We ran DFT (r2SCAN) on Sn2Ge3Se2Te3 in Imm2 (+3% uniaxial strain along [001]) (remark: doubtful) and found that its largest Ge–ligand distance in the first coordination shell is 3.693 angstrom.

When AgNaI6 in P-1 (+1.5% biaxial strain in the (001) plane) is calculated with DFT (PBEsol), the conduction-band effective mass is 0.81 m₀.

We ran rVV10 on C18H10Cl2Sb2O4 in P21/c (remark: without LO-TO splitting) and found that its maximum zone-center phonon frequency (no LO-TO splitting) is 3222 cm⁻¹.

When VTiGe2Si2 in F222 is calculated with vdW-DF3-opt2, the average DOS within approximately ±0.2 eV of the Fermi level is 0.380 states/eV per atom.

We ran rVV10 on ordered NbBr3.5Cl0.5 in Cm and found that its Voigt–Reuss–Hill shear modulus is 10.07 GPa, its polycrystalline Young's modulus (Hill) is 25.92 GPa and its ν_VRH is 0.288.

We ran SevenNet-l3i5 (machine-learned potential) on Zn4Rh8CdMgSi2 in I4/mmm and found that its minimum optical phonon frequency ω_min at the Γ point (imaginary modes negative) is 52.99 cm⁻¹.

We ran MACE-MPA-0 (machine-learned potential) on Sn3Pt2 in P21/m and found that its enthalpy of formation is -0.5 eV atom⁻¹.

We ran DFT (r2SCAN) on Bi2Cd4O in I4/mmm and found that its calculated VBM–CBM gap is 0.0 eV.

We ran DFT-LDA on SnRhTe in P21/c (remark: doubtful: it includes the strain energy of another functional's geometry) and found that its enthalpy of formation is -0.5 eV atom⁻¹.

We ran PET-OMAD-S+D3(BJ) (machine-learned potential) on C5H4N2O3Se2 in P-1 (at 6 GPa) and found that its mean atomic volume is 9 Å³ per atom.

We ran MACE-MPA-0 (machine-learned potential) on PtAl2SrO6 in R-3 and found that its enthalpy of formation is -2.5 eV atom⁻¹.

When PbSrOSe2 in Pnma is calculated with DFT (r2SCAN), the mean atomic volume is 25 Å³ per atom.

When Sn3P4 in P-43m (on the lattice of Ge3P4) is calculated with PET-OMat-S (machine-learned potential), the K0 is 81 GPa.

We ran r2SCAN+SOC on BiTaTi2Zr4 in Amm2 and found that its average DOS within approximately ±0.2 eV of the Fermi level is 1.122 states/eV per atom.

We ran DFT-LDA on CoScC in P42/mmc (spins alternating (001) planes) (remark: doubtful) and found that its maximum site-projected spin moment is 0.000 μ_B.

When Zr2SnSiO8 in Imm2 is calculated with SevenNet-0+D3(BJ) (machine-learned potential), the enthalpy of formation is -2.7 eV atom⁻¹.

When Pd2B in Pnnm (+0.75% biaxial strain in the (001) plane) is calculated with GAM, the calculated VBM–CBM gap is 0.0 eV.

When BaFe4O7 in P63/m (+0.75% uniaxial strain along [1-100]) is calculated with MACE-MPA-0 (machine-learned potential) (remark: not the ground state), the mean atomic volume is 14 Å³ per atom. In experiments on unstrained BaFe4O7 (P63/m), the volume is 13.27 Å³/atom (diffraction).

We ran rev-vdW-DF2 on PbS in Cmcm (at 6 GPa) and found that its calculated min. direct gap is 0.922 eV. As measured, PbS (rocksalt, Fm-3m) at ambient pressure has a smallest direct gap of 0.41 eV (300 K, direct).

When TiZrSnBaO6 in P4mm (-2.25% biaxial strain in the (001) plane, other dimensions held) is calculated with DFT (PBEsol) (remark: doubtful), the conduction-band effective mass is 0.75 m₀.

When Ti6MoCu in Pmmm is calculated with hybrid DFT (HSE06), the mean atomic volume is 16 Å³ per atom.

We ran DFT (r2SCAN) on Hf2ZrVN4 in Pmmm and found that its average DOS within approximately ±0.2 eV of the Fermi level is 0.265 states/eV per atom, its spin polarisation in the vicinity of the Fermi level is -6.93 %, its Voigt–Reuss–Hill shear modulus is 167.0 GPa, its polycrystalline Young's modulus (Hill) is 412.8 GPa, its maximum site-projected spin moment is 1.952 μ_B and its ν_VRH is 0.236.

When Cd2Hg2Te3S in P1 (-3% uniaxial strain along [001]) is calculated with Stillinger-Weber (force field), the E_strained − E_unstrained is 3.571 meV atom⁻¹ and the uniaxial normal stress (compression negative) is -1.187 GPa.

We ran DFT-LDA on PdHf2Cr in Fm-3m (remark: doubtful) and found that its average electron speed at the Fermi level is 2.436 10⁵ m/s.